Within PBEsol, TaZrCN (space group No. 160) is found to have a volume per atom of 11.4 Å3/atom.

YNbO4 (space group No. 2) was studied in PBEsol, where its calculated Eg equals 3.24 eV. Measurements on YNbO4 (C2/c) find an optical gap of 4.3 eV (luminescence excitation spectrum).

Within EAM (force field), ZrCuPb2 (space group No. 129) (remark: doubtful: it relaxed to a cell whose proportions differ from the given one's by over 8%) is found to have a volume per atom of 24.8 Å3/atom.

Within r2SCAN+rVV10, Si5C7 (space group No. 38) (at p = 1.5 GPa) is found to have a calculated Eg of 0.00 eV.

Within rev-vdW-DF2, AlB2N3 (space group No. 156) (at p = 3 GPa) is found to have a unit-cell parameter a of 2.637 angstrom, a cell parameter along the c axis of 15.95 angstrom, a crystallographic density Dx of 3.135 g/cm³, an average nearest-neighbor distance of 1.616 angstrom, a shortest center-to-vertex distance in the N coordination polyhedron of 1.522 angstrom and a first-shell N bond distance (max.) of 1.855 angstrom.

Nb2S5 (space group I4/mmm) was studied in MACE-MPA-0 (machine-learned potential), where its Hill shear modulus equals 11.52 GPa, its modulus of elasticity (Hill average) equals 32.05 GPa, its stiffness matrix element C11 equals 69.30 GPa, its stiffness matrix element C12 equals 55.38 GPa, its stiffness matrix element C13 equals 36.23 GPa and its stiffness matrix element C33 equals 56.09 GPa.

Within r²SCAN, CaAs2O6 (space group No. 162) is found to have a volume per atom of 11.5 Å3/atom.

GaSc3O6 (space group No. 146) was studied in r2SCAN+rVV10, where its electron effective mass equals 1.88 m_e.

Within mBJ, Mg2ZnO3 (space group No. 187) is found to have an electron effective mass of 0.44 m_e.

InGa3O6 (space group No. 146) was studied in GW (G0W0@PBE), where its calculated smallest direct gap equals 3.918 eV. When In0.5Ga1.5O3 (alloy, monoclinic beta-Ga2O3 type (dominant), C2/m) is measured, the band gap is 4.55 eV (film).

Within PBE, AuAl (space group No. 62) (using the AuGa cell parameters) is found to have a D(E) averaged from about 0.2 eV below to about 0.2 eV above EF of 0.212 states/eV per atom.

Within revPBE, Heusler FeCo2Ge (space group No. 225) is found to have a calculated Eg of 0.00 eV.

Li2AgSbBr6 (space group Fm-3m) was studied in HSE06@PBE, where its calculated smallest direct gap equals 2.713 eV.

GaAl2PAs2 (space group Cm) (-1.5% biaxial strain in the (001) plane) was studied in HSE06, where its calculated Eg equals 1.95 eV.

WMoS3Se (space group No. 156) was studied in PBE+D3(BJ), where its unit-cell parameter a equals 3.183 angstrom, its cell parameter along the c axis equals 12.26 angstrom, its crystallographic density Dx equals 7.022 g/cm³, its average nearest-neighbor distance equals 2.426 angstrom, its shortest center-to-vertex distance in the W coordination polyhedron equals 2.406 angstrom and its first-shell W bond distance (max.) equals 2.525 angstrom.

Within PBEsol, AlGa2P3 (space group No. 156) (using the AlGa2As3 cell parameters) is found to have a Hill shear modulus of 45.05 GPa, a modulus of elasticity (Hill average) of 103.0 GPa, a stiffness matrix element C11 of 113.7 GPa, a stiffness matrix element C12 of 18.70 GPa and a stiffness matrix element C13 of 11.96 GPa.

Within PET-OMAD-S (machine-learned potential), Ta3Nb5N8 (space group No. 44) is found to have a bulk modulus of 302 GPa.

Within PBE, AgCrTe2 (space group No. 160) (biaxially strained by +1% in the (0001) plane) is found to have a unit-cell parameter a of 4.151 angstrom, a cell parameter along the c axis of 21.53 angstrom, a crystallographic density Dx of 6.436 g/cm³, an average nearest-neighbor distance of 2.751 angstrom, a shortest center-to-vertex distance in the Ag coordination polyhedron of 2.717 angstrom and a first-shell Ag bond distance (max.) of 3.091 angstrom.

Within GFN1-xTB (tight binding), SiGe (space group Pmma) (-3% biaxial strain in the (100) plane, other dimensions held) (remark: without LO-TO splitting) is found to have a highest-frequency Γ mode without LO–TO splitting of 481 cm-1. In the lab, Si0.5Ge0.5 (diamond-type random alloy, Fd-3m) shows a highest zone-centre phonon of 490 cm⁻¹ (film, 300 K, Raman scattering).

Within PBE, LaGd3S6 (space group No. 156) is found to have a calculated Eg of 1.16 eV.

Within MACE-MPA-0+D3(BJ) (machine-learned potential), In3GaP3As (space group No. 160) (+2% (0001) biaxial strain, out-of-plane dimension fixed) is found to have a strain energy per atom of 9.675 meV/atom and a mean biaxial stress (tension positive) of 2.945 GPa.

K3Sb (space group No. 194) (at p = 4.5 GPa) was studied in PBEsol+SOC, where its calculated smallest direct gap equals 0.686 eV. In experiments on K3Sb (α, P63/mmc) at ambient pressure, the band gap is 1.1 eV.

Li2CdSnPb2 (space group No. 160) was studied in PBE, where its bulk modulus equals 32 GPa.

TiNb2CN2 (space group No. 44) (+2.25% strain along the [001] axis, no transverse cell relaxation) was studied in PBE, where its D(E) averaged from about 0.2 eV below to about 0.2 eV above EF equals 0.349 states/eV per atom.

Within PET-OMat-S+D3(BJ) (machine-learned potential), O1-NiO2 (space group P-3m1) is found to have a Hill shear modulus of 53.59 GPa, a modulus of elasticity (Hill average) of 129.0 GPa and a structural energy difference relative to the R-3m form of -10.18 meV/atom.

SnSi4 (space group No. 8) was studied in WC (remark: doubtful: the k-points may have missed a band edge, or a crossing of bands), where its calculated Eg equals 0.19 eV.

SrLaFe2O6 (space group No. 123) (+2% strain along the [001] axis, no transverse cell relaxation) was studied in PBEsol, where its D(E) averaged from about 0.2 eV below to about 0.2 eV above EF equals 0.312 states/eV per atom, its spin polarization near the Fermi level equals -45.06 %, its maximum local spin moment equals 2.707 μB, its strain energy per atom equals 3.853 meV/atom and its σ (uniaxial, tension positive) equals 5.855 GPa.

BaCO3 (space group No. 12) was studied in SevenNet-l3i5 (machine-learned potential), where its structural energy difference relative to the Pnma form equals 25.21 meV/atom.

Within MS2, filled skutterudite LaFe4P12 (biaxially strained by +1% in the (001) plane) is found to have a strain energy per atom of 3.274 meV/atom and a mean biaxial stress (tension positive) of 3.788 GPa.

SnSi3 (space group No. 156) was studied in r²SCAN (remark: without LO-TO splitting), where its highest-frequency Γ mode without LO–TO splitting equals 486 cm-1.

Within SevenNet-0 (machine-learned potential), AlB2-type TiB2 (space group P6/mmm) (+3.38% shear strain between [0001] and [1-100]) is found to have a strain energy per atom of 4.623 meV/atom and a shear stress τ of 5.105 GPa.

In (space group R-3m) was studied in revPBE, where its D(E) averaged from about 0.4 eV below to about 0.4 eV above EF equals 0.450 states/eV per atom.